Simulation summary

| formula | symmetry | system | method | remark | magnetization M [μB/atom] | measured |
|---|---|---|---|---|---|---|
| Al2Pt3Co | P4mm | - | optB88-vdW | doubtful | 0.10 | - |
| Pt2MnTi | P4/mmm | - | PBEsol+SOC | - | 0.67 | - |
| CuNi3Co3 | Cm | - | PBEsol | - | 0.97 | - |
| Mn2CuGeO6 | R3 | - | PBEsol | - | 0.10 | - |
| Pt4Co | I4/mmm | spins ferromagnetic | PBEsol | - | 0.55 | - |
| Ta2Mn3Ge | R-3m | spins 120° order | AM05 | - | 0.00 | - |
| AuV | P4/mmm | - | r²SCAN | - | 0.00 | - |
| iron carbodiimide (FeCN2) | P63/mmc | - | PBEsol | not the ground state | 0.93 | - |
| Pd2Cr | Fmmm | - | AM05 | - | 0.00 | - |
| Bi3CrSe6S2 | C2/m | on the lattice of CrSb3Se6S2 | HSE06 | - | 0.21 | - |
| Sn2NiMgO6 | R3 | spins alternating (0001) planes | HSE06 | - | 0.00 | - |
| Ga4Ni5Mn | P4/mmm | - | SOGGA | - | 0.41 | - |
| Ti4WMn5 | P4/mmm | - | optPBE-vdW | - | 0.13 | - |
| Co3Ru4Nb | Cmm2 | at 1.5 GPa | PBEsol | - | 0.11 | - |
| Fe5B2Si | I4/mcm | +1.6% uniaxial strain along [100] | PBEsol | - | 0.97 | Fe5B2Si (I4/mcm): net moment 1.13 μB/atom (at 5 K, from the magnetisation in 5 T, on a polycrystal) |
| Co2IrLu3 | P-3m1 | - | PBEsol | - | 0.08 | - |
| ZnCo2Lu3 | P4/mmm | on the lattice of Y3Co2Zn | r²SCAN | - | 0.18 | - |
| CrVTi3N5 | R3m | +1% biaxial strain in the (0001) plane | r²SCAN | - | 0.37 | - |
| Al7Co5 | Amm2 | +4.5% shear strain between [100] and [010] | GAM | - | 0.32 | - |
| Co5Ir | P4/mmm | - | WC | - | 1.34 | - |
| SnEu2SeTe2 | Imm2 | - | SCAN+rVV10 | - | 2.33 | - |
| FeMo4W5 | P4/mmm | - | MS-PBEl | - | 0.21 | - |
| molybdenum dioxide (MoO2) | Pa-3 | - | PBEsol | - | 0.61 | - |
| Au4Ni3 | I4/mmm | +2.4% uniaxial strain along [100], other dimensions held | PBEsol | - | 0.14 | - |
| Ag2FeCuP2O8 | P-4 | +3% uniaxial strain along [001] | HSE06 | doubtful: it relaxed to a cell whose proportions differ from the given one's by over 8% | 0.36 | - |
| Ru2CeAs2 | I4/mmm | - | PBEsol | - | 0.08 | saturation moment per atom 0.234 μB (powder, in a saturating field, along c, 2 K, high-field magnetisation along the easy axis) |
| InRuCaBaO6 | F-43m | - | rVV10 | not the ground state | 0.30 | - |
| FeAcO6Br | P312 | on the lattice of AcFeO6I | r²SCAN | doubtful: the run may have ended in a false, metastable or unconverged electronic or spin state | 0.33 | - |
| VCr3MgSe8 | R3m | - | r²SCAN | - | 0.69 | - |
| CoRuBa2O6 | Fm-3m | - | PBEsol+SOC | - | 0.53 | - |
| CdCo3O4 | R-3m | - | LDA+U | - | 0.00 | - |
| CrHfF6 | I4/mmm | spins ferromagnetic | HSEsol | - | 0.50 | - |